Simulation summary

[HISS] monoclinic AlB5Sb5As [Pm, monoclinic]: cell volume per atom = 18.6 Å^3/atom
[HSE06 hybrid DFT] cubic perovskite CaZrO3: cell volume per atom = 13.8 Å^3/atom [observed: volume = 12.99 Å³/atom (diffraction)]
[HSE06 hybrid DFT] orthorhombic Sc2GaN3 [Pmmm, orthorhombic]: cell volume per atom = 10.7 Å^3/atom
[r2SCAN meta-GGA] Na2AuH5 [I4mm]: cell volume per atom = 12.3 Å^3/atom
[PET-OMat-S (machine-learned potential)] LaNiAl3 [I4mm]: cell volume per atom = 19.3 Å^3/atom
[EAM (force field)] tetragonal TiPt6Pd [P4/mmm, tetragonal]: cell volume per atom = 15.2 Å^3/atom
[OFR2] trigonal CsLiSnCl6 [P312, trigonal]: cell volume per atom = 30.8 Å^3/atom
[PET-OMAD-S (machine-learned potential)] monoclinic AsTeS [C2/m, monoclinic] (remark: doubtful: it relaxed to a cell whose proportions differ from the given one's by over 8%): cell volume per atom = 24.9 Å^3/atom
[r2SCAN+D3(BJ)] trigonal K2ThBr6 [P-31m, trigonal], -2% [11-20] uniaxial strain: cell volume per atom = 39.5 Å^3/atom
[mBEEF] HfCrAg [P4/nmm]: cell volume per atom = 16.2 Å^3/atom
[r2SCAN meta-GGA] chalcopyrite ZnSiP2 [I-42d]: cell volume per atom = 18.9 Å^3/atom
[MS1] tetragonal BaCaMg [I4mm, tetragonal], -1% (110) biaxial strain: cell volume per atom = 42.0 Å^3/atom
[HSE06 hybrid DFT] rhombohedral Ba2CaV2O8 [R-3m, rhombohedral]: cell volume per atom = 15.1 Å^3/atom
[BEEF-vdW] LaNb2Ru3 [P4/mmm]: cell volume per atom = 18.3 Å^3/atom
[HSE06 hybrid DFT] monoclinic CsSnFBr2 [P21/m, monoclinic], under 1.5 GPa: cell volume per atom = 30.0 Å^3/atom
[r2SCAN meta-GGA] tetragonal Ca2IrAgC [P4/mmm, tetragonal]: cell volume per atom = 20.2 Å^3/atom
[SCAN] rhombohedral Hf2GaN [R3m, rhombohedral]: cell volume per atom = 15.1 Å^3/atom
[HSE06 hybrid DFT] monoclinic Zn2Cd2Se3Te [Pm, monoclinic]: cell volume per atom = 27.5 Å^3/atom
[SCAN+rVV10] rhombohedral HAlO2 [R3m, rhombohedral]: cell volume per atom = 7.7 Å^3/atom [observed: HAlO2 (Pnma): volume = 7.37 Å³/atom (diffraction)]
[HSEsol] tetragonal TiV3 [P4/nmm, tetragonal]: cell volume per atom = 13.7 Å^3/atom
[r2SCAN+D3(BJ)] SrPtTeO6 [P312]: cell volume per atom = 14.1 Å^3/atom
[r2SCAN+SOC] TiNbTa4C6 [C2/m]: cell volume per atom = 11.0 Å^3/atom
[r2SCAN+D3(BJ)] trigonal La2Se3 [P-3m1, trigonal]: cell volume per atom = 29.8 Å^3/atom
[MS0] cubic ordered CdS0.25Se0.75 [P-43m, cubic]: cell volume per atom = 28.1 Å^3/atom
[r2SCAN meta-GGA] tetragonal RhPdZnAl [P4mm, tetragonal], under 3 GPa: cell volume per atom = 13.4 Å^3/atom
[r2SCAN+SOC] trigonal V4In2CO [P-3m1, trigonal]: cell volume per atom = 13.5 Å^3/atom
[r2SCAN-L] cubic PdSn2 [Fm-3m, cubic]: cell volume per atom = 23.1 Å^3/atom [observed: PdSn2 (I41/acd): volume = 21.37 Å³/atom (diffraction)]
[PET-OMat-S (machine-learned potential)] orthorhombic CaMg2PdPt [Cmcm, orthorhombic]: cell volume per atom = 21.1 Å^3/atom
[r2SCAN+D3(BJ)] MgCdHf2O6 [Amm2]: cell volume per atom = 11.6 Å^3/atom
[r2SCAN meta-GGA] Ti2VAg [P42/mmc]: cell volume per atom = 15.8 Å^3/atom
[PET-OMAD-S (machine-learned potential)] B2 RuAl [Pm-3m, cubic], -2.4% [001] uniaxial strain: cell volume per atom = 13.1 Å^3/atom [observed: unstrained RuAl (Pm-3m): volume = 13.39 Å³/atom (diffraction)]
[GAM] rhombohedral In2GaAl2Sb5 [R3m, rhombohedral], under 1 GPa: cell volume per atom = 33.1 Å^3/atom